crystal  space group  system  method  remark  result  experiment
TaMoPt6  P-6m2, hexagonal  -  PBEsol  without LO-TO splitting  highest Γ-point phonon frequency 197 cm^-1  -
Mn2CrSn  F-43m  -  HSE03  -  N(E) within ~0.2 eV of E_F 0.516 states/eV per atom; electron spin polarization in an energy window around E_F -51.57 %; maximum site-projected spin moment 4.538 μ_B  -
Hf2Nb2Ga  I4/mmm, tetragonal  -  r2SCAN  -  density ρ 10.79 g/cc; average distance from each atom to its closest neighbor 2.867 Å; lattice parameter a 3.394 Å; cell length c 16.37 Å; average of the 8 shortest interatomic distances from the Ga site 2.893 Å  -
Mg2GeO4  Imma, orthorhombic  -1% uniaxial deformation along [001]  PBEsol  without LO-TO splitting  highest Γ-point phonon frequency 775 cm^-1  unstrained Mg2GeO4 (Fd-3m): highest zone-centre phonon 777 cm⁻¹ (powder, Raman)
AuPSe2  P1  -  vdW-DF3-opt1  -  average volume per atom 23.2 Å³/atom  -
LaCoZnGa2  I-4m2, tetragonal  -  HSE06  -  formation energy -0.56 eV per atom  -
TiMoAu  P4/nmm  -  LDA  -  formation energy -0.35 eV per atom  -
SrH2Se2  C2/m, monoclinic  -  LDA  -  average volume per atom 22.4 Å³/atom  -
BaCu3O4  Cmmm, orthorhombic  biaxially strained by +3% in the (010) plane, cell otherwise fixed  BEEF-vdW  -  net magnetic moment μ 0.09 μ_B/atom  -
K2PtSb2  Cmcm, orthorhombic  -  PBEsol  without LO-TO splitting  highest Γ-point phonon frequency 209 cm^-1  -
B3N2P  I-4m2, tetragonal  +1.5% uniaxial deformation along [100]  PET-OMat-S (machine-learned potential)  without LO-TO splitting  highest Γ-point phonon frequency 967 cm^-1  -
KLi2AsBr6  R-3, rhombohedral  -  PBEsol  -  average volume per atom 30.1 Å³/atom  -
Ga2S2Se  Cc, monoclinic  biaxially strained by -3% in the (001) plane, cell otherwise fixed  HSE06  -  calculated bandgap 2.83 eV  -
MoRu  Pm-3m  -  HSE06  -  calculated bandgap 0.00 eV  Mo0.5Ru0.5 (alloy): band gap 0 eV (a metal, no gap)
Ga4SiGe3O14  R-3m, rhombohedral  -  DD-r2SCANH+SOC  -  calculated minimum direct band gap 3.799 eV  -
Rh3PdGa2  P-3m1  -  PBEsol  -  average volume per atom 13.7 Å³/atom  -
PdPtNi8  P4/m  -  PBEsol+DMFT  -  maximum dynamically screened moment of a d shell in the paramagnetic state 0.384 μ_B; largest equal-time local magnetic moment of any d shell 1.048 μ_B; mass enhancement factor 2.287  -
CsLiSnBr4Cl2  C2  -3% biaxial strain in the (001) plane  SG4  -  average volume per atom 34.5 Å³/atom  -
TiMnRhGe  F-43m, cubic  ε_biax = -1.6% in the (001) plane  LDA  -  lowest optical-branch frequency at the BZ center (negative for an imaginary mode) 222.2 cm^-1  -
Ru3AgCu2  P4/mmm  -  r2SCAN  doubtful  ħω_p,c 3.777 eV  -
Hf4RhCd  P4/mmm, tetragonal  -  HSE06  -  N(E) within ~0.2 eV of E_F 0.478 states/eV per atom  -
ReVB2  Amm2, orthorhombic  -  r2SCAN  -  formation energy -0.62 eV per atom  -
GaAl2P3  I-4m2, tetragonal  ε_biax = +1% in the (001) plane  PBEsol  without LO-TO splitting  highest Γ-point phonon frequency 440 cm^-1  -
Sr2CdO3  P-3m1  -  PBEsol  -  formation energy -2.24 eV per atom  -
Sr4PoS3  Pm-3m  -  PET-MAD-S 1.6 (machine-learned potential)  -  average volume per atom 30.7 Å³/atom  -
ScPdAg  Cmcm, orthorhombic  under +1.5% shear between [010] and [100]  PBEsol  -  lowest optical-branch frequency at the BZ center (negative for an imaginary mode) 60.18 cm^-1  -
Cd2Zn4Se4STe  P1  -  AM05  -  direction-averaged hole mass m_h (harmonic mean) 0.246 m_0  -
MgHgCdS3  Imm2, orthorhombic  -  PBEsol  -  average volume per atom 24.2 Å³/atom  -
Bi3S3O2  I4/mmm, tetragonal  -3% uniaxial deformation along [100]  HISS  -  calculated bandgap 0.71 eV  -
beta-ZrSi  Cmcm  +1% biaxial strain in the (010) plane  PBEsol  -  lowest optical-branch frequency at the BZ center (negative for an imaginary mode) 155.6 cm^-1  -
MgTa2O6  Amm2, orthorhombic  -  PBEsol+U  doubtful  direction-averaged hole mass m_h (harmonic mean) 3.127 m_0  -
Na3HgF6  R3, rhombohedral  pressurized to 12 GPa  vdW-DF-cx  doubtful: a missing or small moment may come from starting with too little spin, or none  calculated bandgap 0.00 eV  -